Simulation summary

At the GGA-PBEsol level, CdZn2O3 (Cm, no. 8) (+1.5% uniaxial strain along [100]) shows an atomic volume of 13.2 Å³/atom.

According to MACE-MPA-0 (machine-learned potential), ScYAl2O6 (Imm2, no. 44) has an atomic volume of 10.1 Å³/atom.

At the GGA-PBE level, cubic SrSnO3 (Pm-3m) (-1% uniaxial strain along [001]) shows an atomic volume of 13.8 Å³/atom. Experimentally, unstrained SrSnO3 (Pnma) has a volume of 13.13 Å³/atom (diffraction).

According to SevenNet-l3i5 (machine-learned potential), GeZrO4 (Cmmm, no. 65) has an atomic volume of 11.5 Å³/atom. In experiments on GeZrO4 (I41/a), the volume is 10.41 Å³/atom (diffraction).

At the PET-MAD-S 1.6+D3(BJ) (machine-learned potential) level, Mo2S2SeTe (P3m1) (+3% biaxial strain in the (0001) plane) shows an atomic volume of 21.1 Å³/atom.

According to GGA-PBEsol, Ge3Hf2SnO9 (P3m1, no. 156) has an atomic volume of 13.8 Å³/atom.

At the rev-vdW-DF2 level, ZrTiS3Se (P3m1, no. 156) (+1% uniaxial strain along [11-20]) shows an atomic volume of 21.3 Å³/atom.

According to rev-vdW-DF2, Li5PS4Cl2 (Amm2) (+1.5% uniaxial strain along [010]) has an atomic volume of 18.6 Å³/atom.

According to MACE-MPA-0 (machine-learned potential), ordered Sn0.125Si0.375Ge0.5 (P-4m2, no. 115) has an atomic volume of 23.3 Å³/atom.

According to PBE+D3, InTe (Fm-3m, no. 225) (at 6 GPa) has an atomic volume of 27.1 Å³/atom. In the lab, InTe (Fm-3m) at ambient pressure shows a volume of 29.22 Å³/atom (diffraction).

At the GGA-PBE level, MnFePtNi9 (P4mm, no. 99) (+2% biaxial strain in the (110) plane) shows an atomic volume of 11.9 Å³/atom.

At the CHGNet 0.3.0 (machine-learned potential) level, Pb4Se3S (Pm-3m) shows an atomic volume of 29.3 Å³/atom.